GGA-PBE run on orthorhombic ordered Sn0.75Si0.25O2 in Immm, no. 71 finished: directionally averaged hole effective mass (harmonic mean) = 1.411 m0, polycrystalline shear modulus in the Voigt-Reuss-Hill approximation = 71.83 GPa, VRH-averaged elastic modulus E = 189.6 GPa
PBEsol+D3(BJ) run on CdPTe3 in C2/m, +3.6% biaxial strain in the (001) plane, other dimensions held finished: theoretical energy band gap = 0.27 eV
GGA-PBE run on orthorhombic ordered In0.6Al0.4As0.4Sb0.6 in Imm2, no. 44, -1.5% (001) biaxial strain finished: cell parameter a = 4.376 angstrom, cell parameter along the b axis = 4.379 angstrom, lattice constant c = 31.79 angstrom, mass per unit volume = 4.980 g/cm3, mean nearest-neighbour (NN) spacing = 2.667 angstrom, minimum first-shell distance around As = 2.543 angstrom
WC run on trigonal magnesium beryllium nitride MgBe2N2 in P-3m1, no. 164 finished: directionally averaged hole effective mass (harmonic mean) = 0.806 m0
PET-MAD-S 1.6 (machine-learned potential) run on tetragonal Tl2CdGeTe4 in I-42m, no. 121, uniaxial strain ε = +2% along [001] finished: minimum optical phonon frequency ω_min at the Γ point (imaginary modes negative) = 21.14 cm⁻¹
PET-MAD-S 1.6 (machine-learned potential) run on rock salt tantalum monocarbide finished: polycrystalline shear modulus in the Voigt-Reuss-Hill approximation = 140.9 GPa, VRH-averaged elastic modulus E = 357.1 GPa, stiffness matrix element C11 = 619.8 GPa, stiffness matrix element C12 = 73.62 GPa, stiffness matrix element C44 = 87.42 GPa, Poisson's ratio (Voigt–Reuss–Hill average) = 0.267; vs experiment: shear modulus 220 GPa (B1, 300 K), Young's modulus 560 GPa, C11 595 GPa (B1, single crystal, ultrasonics), C12 150 GPa (B1, single crystal, neutron data), C44 190 GPa (B1, single crystal, neutron data), Poisson's ratio 0.24 (face centered cubic)
PBE+D3 run on trigonal In2NAs in P3m1, no. 156 finished: V/N = 22.1 Å³/atom
r²SCAN+rVV10 run on CuBr2 in P-3m1 finished: average DOS within approximately ±0.2 eV of the Fermi level = 1.010 states/eV per atom, mean Fermi speed = 1.706 10⁵ m/s, DOS spin polarization near EF = -99.59 %, maximum local spin moment = 0.464 μ_B; vs experiment: CuBr2 (C2/m): ordered moment 0.39 μB (for Cu, 1.8 K, neutron powder diffraction)
GGA-PBE run on monoclinic AgCuGeTe3 in Cm, no. 8 finished: minimum optical phonon frequency ω_min at the Γ point (imaginary modes negative) = 32.69 cm⁻¹
GGA-PBE run on orthorhombic AgMo3 intermetallic in Cmmm, no. 65 (remark: without LO-TO splitting) finished: highest phonon wavenumber at q = 0 (without LO–TO splitting) = 243 cm⁻¹
GFN1-xTB (tight binding) run on trigonal ordered Ge0.25Si0.75 in P3m1, no. 156, -1.5% (0001) biaxial strain (remark: doubtful) finished: effective mass of electrons = 0.43 m0
GGA-PBE run on orthorhombic samarium iron nickel silicide Sm4FeNi2Si8 in Pmm2, no. 25 finished: formation energy = -0.72 eV per atom
PBE+D3(BJ) run on rhombohedral digallium triselenide in R-3m, no. 166 finished: formation energy = -0.45 eV per atom; vs experiment: Ga2Se3 (cubic, F-43m): formation enthalpy -408.8 kJ/mol (298 K)
PET-OMat-S (machine-learned potential) run on trigonal LiMnOS in P3m1, no. 156 (remark: without LO-TO splitting) finished: highest phonon wavenumber at q = 0 (without LO–TO splitting) = 450 cm⁻¹
PET-MAD-S 1.6 (machine-learned potential) run on rhombohedral HfZr4CN4 in R3m, no. 160 finished: formation energy = -1.82 eV per atom
GGA-PBE run on w-BN in P63mc, -1.5% biaxial strain in the (0001) plane finished: V/N = 5.8 Å³/atom; vs experiment: unstrained BN (F-43m): volume 5.91 Å³/atom (diffraction)
GGA-PBE run on NbCr6Ru6B8 in P6/m finished: maximum local spin moment = 0.680 μ_B
r²SCAN run on monoclinic chromium platinum telluride CrPtTe4 in P2/m, no. 10, under an applied pressure of 8 GPa finished: total magnetic moment per atom = 0.47 μB/atom
r²SCAN run on Na2Fe3TaO8 in C2/m finished: total magnetic moment per atom = 0.36 μB/atom
GGA-PBE run on cubic barium selenate in F-43m, no. 216 (remark: doubtful) finished: directionally averaged hole effective mass (harmonic mean) = 2.140 m0
GGA-PBEsol run on orthorhombic silver manganese fluoride Ag2MnF4 in Fmmm, no. 69 finished: V/N = 14.5 Å³/atom
PET-MAD-S 1.6 (machine-learned potential) run on TlSe-type InTlTe2 in I4/mcm, no. 140 finished: V/N = 31.9 Å³/atom; vs experiment: volume 32.38 Å³/atom (diffraction)
DFT-LDA run on cubic WCo2Al intermetallic in Fm-3m, no. 225, spin-unpolarized (remark: doubtful: it includes the strain energy of another functional's geometry) finished: energy relative to the ferromagnetically initialized state = 17.09 meV per Co atom
HSE06@PBE run on monoclinic ordered Ge0.5Si0.5O2 in C2, no. 5, under an applied pressure of 4 GPa finished: theoretical energy band gap = 6.35 eV
vdW-DF2 run on trigonal ordered Si0.5Sn0.5 in P3m1, no. 156 finished: V/N = 31.0 Å³/atom
WC run on CsAu3Se2 in P-3m1, -2.25% biaxial strain in the (10-10) plane finished: theoretical lowest direct bandgap = 1.494 eV
revTPSS run on monoclinic sodium silver iodide NaAg4I5 in C2/m, no. 12 (remark: doubtful: it includes the strain energy of another functional's geometry) finished: formation energy = -0.39 eV per atom
MACE-MPA-0 (machine-learned potential) run on rhombohedral lithium bismuth selenide LiBiSe3 in R-3c, no. 167 (remark: doubtful: it relaxed to a cell whose proportions differ from the given one's by over 8%) finished: formation energy = -0.26 eV per atom
PBE+D3(BJ) run on cubic potassium fluoride in Fm-3m, no. 225, uniaxial strain ε = +1.5% along [111] finished: theoretical energy band gap = 6.12 eV; vs experiment: unstrained KF (rocksalt, Fm-3m): band gap 10.7 eV
GGA-PBEsol run on trigonal Cd3S2Se in P3m1, no. 156 finished: cell parameter a = 4.175 angstrom, lattice constant c = 20.43 angstrom, mass per unit volume = 5.172 g/cm3, mean nearest-neighbour (NN) spacing = 2.537 angstrom, minimum first-shell distance around S = 2.518 angstrom, maximum distance from S to its first-shell neighbors = 2.535 angstrom
GFN1-xTB (tight binding) run on hexagonal ordered W0.25Mo0.75S2 in P-6m2, no. 187, -1% (0001) biaxial strain (remark: doubtful: it relaxed to a cell whose proportions differ from the given one's by over 8%) finished: V/N = 17.3 Å³/atom
TPSS run on rhombohedral W6Cr7 intermetallic in R-3m, no. 166 finished: theoretical energy band gap = 0.00 eV